Computed values

compound, space group, system, functional, remark, result, experiment
cubic zirconium ruthenium telluride ZrRuTe(110) surface, F4̄3m, -, DFT (r2SCAN), -, ionization energy 3.84 eV, -
hexagonal calcium gallium nitride CaGa₂N₂, P6₃/mmc, -, DFT (r2SCAN), -, volume per atom 13.2 Å³ per atom, -
orthorhombic cesium indium antimonide Cs₃In₂Sb₃, Cmcm, -, hybrid DFT (HSE06), -, computed band-gap energy 1.05 eV, -
ZrCd2, I4/mmm, (107) surface, DFT (PBEsol), -, surface formation energy 1.28 J/m^2, -
orthorhombic AlSi₃O₃N₃, Amm2, -, DFT (r2SCAN), -, volume per atom 10.7 Å³ per atom, -
3R-cuprous aluminate, -, -, hybrid DFT (HSE06), -, "HSE06-calculated scattering efficiency S of the strongest Raman band above 50 cm⁻¹ 37.9 10⁻⁹ per cm and steradian; total Raman scattering efficiency above 50 cm⁻¹ (HSE06, LO modes excluded) 67.0 10⁻⁹ per cm and steradian; strongest-peak-to-total Raman area ratio A_peak/A_total (HSE06) 57 %; HSE06 maximum zone-center phonon frequency without the non-analytical term correction 773 cm⁻¹", "highest zone-centre phonon = 767.2 cm⁻¹ (rhombohedral delafossite, Raman spectroscopy)"
triclinic ruthenium tungsten telluride RuW₂Te₄(011) surface, P1̄, -, r²SCAN+rVV10, -, surface formation energy 0.53 J/m^2, -
rhombohedral palladium lead telluride Pd₂Pb₅Te₂, R3̄m, -, r²SCAN+rVV10, -, volume per atom 28.5 Å³ per atom, -
monoclinic ZnBi₃PbLi₃Cl₁₆, P2, -, an optimally tuned hybrid (PBE-based), -, optimally tuned short-range exact-exchange fraction 41.2 %; Wannier spread Ω of the orbital used for tuning 1.38 Å², -
tetragonal copper beryllium aluminum telluride CuBe₂AlTe₄(110) surface, I4̄, -, DFT (r2SCAN), may be polar, surface formation energy 0.48 J/m^2, -
hexagonal potassium platinum sulfide K₄Pt₃S₅(0001) surface, P6₃/mcm, -, DFT (r2SCAN), may be polar, surface formation energy 0.23 J/m^2, -
orthorhombic tantalum iron boride TaFeB₃, Cmcm, -, DFT (r2SCAN), -, incompressibility 269 GPa, -
cubic Dy-Mg compound DyMg₃, Fm3̄m, -, DFT (r2SCAN), -, shear modulus μ 30 GPa; Young's modulus (Y) 72 GPa, -
Cu2S, P43212, element: Cu, harmonic phonons in HSE06 (as a correction to r²SCAN's), -, "minimum Γ-point optical mode frequency with the HSE06 hybrid functional (imaginary modes negative) 39 cm⁻¹; highest Γ-point phonon frequency without LO-TO splitting (HSE06) 312 cm⁻¹; HSE06-calculated lowest vibrational frequency among modes that double the unit cell (negative for an unstable mode) 30 cm⁻¹; largest imaginary phonon frequency (HSE06, given as negative, 0 if none) 0 cm⁻¹; maximum phonon frequency (HSE06) 325 cm⁻¹; average phonon frequency (HSE06) 159 cm⁻¹", -
CrIrF6, R-3, -, r²SCAN+U, -, ρ 6.29 g/cm³; decomposition energy (negative if stable) 10 meV/atom, -
β-rhenium dioxide, -, -, r²SCAN+rVV10, -, total magnetic moment per atom 0.00 μ_B/atom, -
orthorhombic Sn₂AgSbTe₂Se₂, Cmmm, -, r²SCAN+rVV10, -, formation energy -0.24 eV per atom, -
orthorhombic platinum tin oxide PtSnO₄, Cmmm, -, DFT (r2SCAN), -, formation energy -1.22 eV per atom, -
orthorhombic scandium iridium telluride ScIrTe, Pnma, -, "r²SCAN, intrinsic part, bands filled at 300 K", -, σSH (r2SCAN) 26 ħ/e S/cm; r2SCAN spin Hall conductivity with spin polarization parallel to the spin current 93 ħ/e S/cm, -
tetragonal RbNaAl₂C₄N₈, P4₁22, -, DFT (r2SCAN), -, volume per atom 15.3 Å³ per atom, -
monoclinic magnesium niobium oxide MgNb₆O₁₆, Pm, -, DFT (r2SCAN), -, formation energy -2.88 eV per atom, -
tetragonal cadmium zinc tin telluride CdZnSnTe₄, I4̄, -, DFT (r2SCAN), -, ρ 5.59 g/cm³; decomposition energy (negative if stable) 10 meV/atom; cohesion energy 2.51 eV per atom, -
CeTh4O10, I4/mmm, -, AMSET (on r²SCAN's bands), -, photodiode electron mobility μn 6.3 cm²/(V s); hole mobility in the photodiode 17.6 cm²/(V s), -
hexagonal cesium hafnium bismuth arsenide CsHf₃Bi₄As, P6/mmm, -, DFT (r2SCAN), -, computed band-gap energy 0.00 eV, -